Lu2CuAl3 (R-3m), (10-17) surface; r2SCAN; electron work function 3.46 eV
La3Ru2Sn3 (C2/m); r2SCAN; mean atomic volume 26.1 Å³/atom
orthorhombic NiB2 (Pmmn); LDA; ρ_calc 5.86 g cm⁻³; energy above the lowest-energy combination of other phases 187 meV atom⁻¹; DOS at the Fermi level 0.33 per eV per atom
Na3Ni2SbO6 (C2/m); r²SCAN+U; mean atomic volume 10.8 Å³/atom
orthorhombic ScHfCo6B4(010) surface (Pmmm); r2SCAN; surface energy σ 2.41 J m-2
rhombohedral AgAlF6 (R-3); r²SCAN+rVV10; bulk elastic modulus 55 GPa
cubic Ni2BeGe (Fm-3m); r2SCAN; magnetic moment per atom 0.00 Bohr magnetons per atom
monoclinic CoNi3Ge4 (Pm); r2SCAN; bulk elastic modulus 157 GPa
tetragonal La3SbHO2Cl (P4/nmm); r²SCAN+rVV10; mean atomic volume 20.6 Å³/atom
tetragonal Ba2RhH6 (I4/mmm); r2SCAN; mean atomic volume 13.3 Å³/atom
Hg(NO3)2 (P42/nmc); HSE06; computed band gap 3.96 eV
orthorhombic Mn2Co3Si (Cmmm); r2SCAN; maximum atomic magnetic moment μ_max 3.30 μ_B; saturation magnetic polarisation Js 1.59 T; abs(P(EF)) 71 %; lowest energy among non-FM spin configurations, referenced to FM 41 meV per magnetic atom
triclinic KTaSiO5 (P-1), nonmagnetic calculation; r2SCAN; mean atomic volume 12.5 Å³/atom
tetragonal Cu2GaAlTe4 (I-4); mBJ; computed difference between the lowest direct gap and the fundamental band gap in mBJ 0.18 eV
tetragonal Rb4NaLi3O4 (P-42m); r2SCAN; ΔEf -1.39 eV per atom
MnAlN2 (P3m1); r2SCAN (remark: the magnetic order is undecided); magnetic moment per atom 0.00 Bohr magnetons per atom
rhombohedral In4Ga4(TeO6)3(AsO4)2 (R-3); r²SCAN+rVV10; ρ_calc 6.40 g cm⁻³; energy above the lowest-energy combination of other phases 177 meV atom⁻¹; cohesive energy of the solid 4.36 eV per atom
Hf3GeO8 (P-1); HSE06; computed band gap 5.35 eV
tetragonal Hf4Ta4Si9P3S4 (P4mm); r2SCAN; bulk elastic modulus 152 GPa
orthorhombic NbSi2 (C222); r2SCAN; shear modulus G 138 GPa; elastic modulus (E) 330 GPa [expt.: NbSi2 (P6222): shear modulus 153.2 GPa (single crystal, resonant ultrasound spectroscopy), Young's modulus 362.8 GPa]
Mn3PdO8·4H2O (P-1); r²SCAN+rVV10; ρ_calc 3.34 g cm⁻³; energy above the lowest-energy combination of other phases 72 meV atom⁻¹; cohesive energy of the solid 4.12 eV per atom
cubic IrSi2 (Fm-3m); r2SCAN; magnetic moment per atom 0.00 Bohr magnetons per atom
tetragonal InBi (P4/nmm); r²SCAN+rVV10; ΔEf -0.03 eV per atom
cubic Mg2RuH6 (Fm-3m); r²SCAN+rVV10; ρ_calc 3.63 g cm⁻³; energy above the lowest-energy combination of other phases -102 meV atom⁻¹; cohesive energy of the solid 3.11 eV per atom